HSE06 run on tetragonal ordered Mg₀.₇₅Cd₀.₂₅Te (P-4m2) finished: computed Eg (direct) = 2.77 eV; vs measured: Mg0.75Cd0.25Te (alloy, F-43m): band gap = 2.8 eV (film)
r2SCAN+U run on norrishite (KLiMn₂Si₄O₁₂) finished: computed Eg (direct) = 2.76 eV
HSE06 run on tetragonal CuAuI₄ (P4₂/m) finished: computed Eg (direct) = 1.29 eV, theoretical density = 5.26 g/cc, formation energy ΔEcp relative to the most competing phases = 0 meV/atom
HSE06 run on tetragonal K₂PtI₆ (P4/mnc) finished: computed Eg (direct) = 1.49 eV; vs measured: optical gap = 1.36 eV (powder)